DFT results

When NaBr2F in P4/mmm (at 1 GPa) is calculated with PBE, the computed direct band gap is 0.647 eV.

We ran HSE06 on InBr in Cmcm (on the lattice of InI) and found that its computed direct band gap is 2.064 eV. Experiment gives unstrained InBr (Cmcm) a smallest direct gap of 2.33 eV (2 K, polarised reflection).

We ran r2SCAN on CdHgZnTe3 in Imm2 and found that its computed direct band gap is 0.640 eV.

When orthorhombic tridymite (SiO$_{2}$) in C222$_{1}$ (+2% strain applied along the [001] axis) is calculated with PBEsol, the computed direct band gap is 5.552 eV. In experiments on unstrained SiO2 (P42/mnm), the optical gap is 8.75 eV (single crystal, 290 K, optical absorption threshold).

We ran HSEsol on tetragonal CdZn$_{2}$Te$_{3}$ in I$\bar{4}$m2 (+1.5% shear deformation between [001] and [110]) and found that its computed direct band gap is 1.874 eV.

We ran LDA on trigonal W$_{2}$Mo$_{2}$S$_{7}$Se in P3m1 (at a pressure of 2 GPa) and found that its computed direct band gap is 1.233 eV.

We ran PBE0 on rhombohedral ScBiAl$_{2}$O$_{6}$ in R3 (-0.8% strain applied along the [0001] axis) (remark: doubtful: the step to a band edge, which was taken from another method's bands, may not hold here) and found that its computed direct band gap is 5.056 eV.

When tetragonal SrAgSF in P4/nmm is calculated with HSE06@PBE, the computed direct band gap is 2.391 eV.

We ran HSE06@PBE on monoclinic Pb$_{2}$ZrGeN$_{4}$ in Cm (-2% (100) biaxial strain) and found that its computed direct band gap is 2.892 eV.

We ran GW (G₀W₀@LDA) on rock-salt NaBr in Fm-3m (at 1.5 GPa) and found that its computed direct band gap is 6.730 eV. Experiment gives NaBr (Fm-3m) at ambient pressure a band gap of 7.1 eV.

When brizziite (NaSbO$_{3}$) is calculated with PBE0@PBE, the computed direct band gap is 5.123 eV. As measured, it has a band gap of 3.6 eV (ilmenite).

When orthorhombic Ga$_{3}$AsSb$_{2}$ in Imm2 (+3.6% shear deformation between [010] and [001]) is calculated with PBE0, the computed direct band gap is 1.255 eV.

We ran B3LYP on GeSc2Se2Te2 in Imm2 and found that its computed direct band gap is 1.522 eV.

When perovskite MgGeO$_{3}$ (-1.5% strain applied along the [001] axis) is calculated with PBEsol, the computed direct band gap is 3.205 eV. Measurements on unstrained MgGeO3 (Pbca) find an optical gap of 5.68 eV (polycrystal, 295 K, diffuse reflectance).

When rhombohedral Be$_{3}$Cd$_{2}$Zn$_{2}$Se$_{7}$ in R3m is calculated with PBEsol, the computed direct band gap is 1.153 eV.

When BaS in P63/mmc (+2.4% uniaxial strain along [1-100]) is calculated with GW (G₀W₀@PBEsol), the computed direct band gap is 3.700 eV. As measured, unstrained BaS (NaCl type, Fm-3m) has a smallest direct gap of 3.94 eV (single crystal, 2 K, direct gap at X point).

When rhombohedral InAlAs$_{2}$ in R3m (at a pressure of 8 GPa) is calculated with GW (G₀W₀@PBEsol), the computed direct band gap is 1.956 eV.

When 4H-SiC (at a pressure of 5 GPa) is calculated with GW (G₀W₀@PBEsol), the computed direct band gap is 4.357 eV. In experiments on SiC (cubic, F-43m) at ambient pressure, the smallest direct gap is 6.0 eV (300 K).

We ran rSCAN on tetragonal ScInAlN$_{3}$ in I4mm and found that its computed direct band gap is 1.382 eV.

We ran PBE on rhombohedral Zn$_{5}$S$_{3}$Se$_{2}$ in R3m and found that its computed direct band gap is 1.336 eV.

We ran PBEsol on YBO3 in Pnma (at 3 GPa) and found that its computed direct band gap is 4.762 eV.

We ran HSE06 on orthorhombic KHClF in Ima2 and found that its computed direct band gap is 6.691 eV.

When tetragonal SrLaAlO$_{4}$ in I4mm is calculated with GW (G₀W₀@PBE), the computed direct band gap is 5.295 eV.

We ran HSE06@PBE on trigonal HfZr$_{3}$S$_{7}$Se in P3m1 (at a pressure of 4.5 GPa) and found that its computed direct band gap is 2.028 eV.